Simulation summary

When tetragonal K$_2$Zn$_6$O$_7$ (potassium zinc oxide) in P4$_2$/mnm, no. 136 (-0.8% biaxial strain in the (001) plane) is calculated with PBEsol, the CBM effective mass is 0.23 m_0. We ran r2SCAN on tetragonal ZnSbBiS in P4/nmm, no. 129 (at 3 GPa) and found that its near-Fermi-level density of states (DOS, window half-width ≈ 0.2 eV) is 0.122 states/eV per atom. We ran MACE-MPA-0+D3(BJ) (machine-learned potential) on NaScHf2O6 in I-42m and found that its lowest Γ-point phonon frequency excluding acoustic modes (imaginary reported as negative) is -239.8 cm-1. We ran optB88-vdW on 4H-ZnS in P6$_3$mc, no. 186 (started as P63mc (form 2)) (remark: doubtful: it includes the strain energy of another functional's geometry) and found that its formation energy is -0.97 eV/atom. Experiment gives ZnS (sphalerite, F-43m) a formation enthalpy of -202.9 kJ/mol (298 K). We ran PBEsol on L12 AuAg3 in Pm-3m and found that its lowest Γ-point phonon frequency excluding acoustic modes (imaginary reported as negative) is 104.0 cm-1. When trigonal WTeMoO$_9$ in P3m1, no. 156 (+3% shear strain between [0001] and [1-100]) is calculated with PBEsol, the total energy per atom referenced to zero strain is 7.087 meV atom⁻¹ and the σ$_{shear}$ is 5.782 GPa. We ran PBEsol on monoclinic Na$_3$Cu$_5$O$_4$ (sodium copper oxide) in Cm, no. 8 and found that its cell volume per atom is 13.7 Å³ per atom. We ran PBE+U on rhombohedral BaCo$_2$HfO$_6$ (barium cobalt hafnium oxide) in R$\bar{3}$c, no. 167 and found that its formation energy is -2.42 eV/atom. When C14 Ru$_2$Sc is calculated with AM05, the near-Fermi-level density of states (DOS, window half-width ≈ 0.4 eV) is 1.028 states/eV per atom. We ran LDA on Zr2InC MAX phase in P63/mmc and found that its cell volume per atom is 17.6 Å³ per atom. We ran PBE on h-BN in P6$_3$/mmc, no. 194 (-0.75% biaxial strain in the (0001) plane) and found that its calculated minimum direct energy gap is 3.608 eV. Measurements on BN (hexagonal layered, P63/mmc) find a smallest direct gap of 6.36 eV (film, 300 K, photocurrent excitation spectroscopy). We ran r2SCAN+D3(BJ) on monoclinic MoW$_3$S$_4$Te$_4$ in Pm, no. 6 (+3% uniaxial strain along [010]) and found that its near-Fermi-level density of states (DOS, window half-width ≈ 0.4 eV) is 0.266 states/eV per atom, its total energy per atom referenced to zero strain is 7.886 meV atom⁻¹ and its longitudinal stress in uniaxial tension (+) or compression (−) is 3.735 GPa.